DFT results

Calculations on CoNi14As in Amm2 with r²SCAN yield a mean atomic volume of 10.7 Å^3/atom.

Calculations on Li4Ca3Ge2N6 in #12 with r²SCAN yield a mean atomic volume of 11.8 Å^3/atom.

Calculations on Mg6Rh5Ag in #65 with r²SCAN yield a mean atomic volume of 15.1 Å^3/atom.

Calculations on YMoN2 in #62 with r²SCAN yield a mean atomic volume of 12.0 Å^3/atom.

With r²SCAN, we obtain for LaMg9Al2 in #141 a mean atomic volume of 23.1 Å^3/atom.

With r²SCAN, we obtain for YScV2O8 in #119 a mean atomic volume of 12.5 Å^3/atom.

Calculations on Ag2Zn2Mo3O12 in #1 with r²SCAN yield a mean atomic volume of 14.2 Å^3/atom.

With r²SCAN, we obtain for Sc2PdAl in #123 a mean atomic volume of 18.6 Å^3/atom.

With r²SCAN, we obtain for CaRh2GaGe in P4/nmm a mean atomic volume of 17.8 Å^3/atom.

With r²SCAN+U, we obtain for Ag2Pu2O7 in #12 a mean atomic volume of 14.4 Å^3/atom.

Calculations on CaCdBr4 in #12 with r²SCAN+rVV10 yield a mean atomic volume of 30.4 Å^3/atom.

With r²SCAN, we obtain for Ba3Al2SnSi in Imm2 a mean atomic volume of 33.9 Å^3/atom.

Calculations on Mg2RhAl6 in #164 with r²SCAN yield a mean atomic volume of 17.5 Å^3/atom.

With r²SCAN+U, we obtain for FePaV2O8 in #8 a mean atomic volume of 13.8 Å^3/atom.

With r²SCAN+rVV10, we obtain for Ba5Cd2Sb5F in #63 a mean atomic volume of 33.9 Å^3/atom. Experimentally, it has a volume of 33.53 Å³/atom (120 K, diffraction).

Calculations on Sc2PtAg in #225 with r²SCAN yield a mean atomic volume of 18.6 Å^3/atom.

Calculations on NaInTeSe in #9 with r²SCAN+rVV10 yield a mean atomic volume of 31.4 Å^3/atom.

With r²SCAN, we obtain for Ni3ZnGa3 in #166 a mean atomic volume of 13.1 Å^3/atom. Measurements on Ni3ZnGa3 (Ia-3d) find a volume of 13.33 Å³/atom (diffraction).

With r²SCAN+rVV10, we obtain for NH4VO2(HPO4) in #29 a mean atomic volume of 9.5 Å^3/atom. As measured, it has a volume of 9.93 Å³/atom (diffraction).

Calculations on CuMg2Cl6 in #12 with r²SCAN+U+rVV10 yield a mean atomic volume of 21.5 Å^3/atom.

With r²SCAN, we obtain for AcGaIO6 in #149 a mean atomic volume of 14.5 Å^3/atom.

With r²SCAN, we obtain for Pd6SnTeS in #107 a mean atomic volume of 17.6 Å^3/atom.

Calculations on CsTlPuTe3 in P21/m with r²SCAN+rVV10 yield a mean atomic volume of 39.6 Å^3/atom.

With r²SCAN, we obtain for Cu3Ag in P21/m a mean atomic volume of 13.0 Å^3/atom.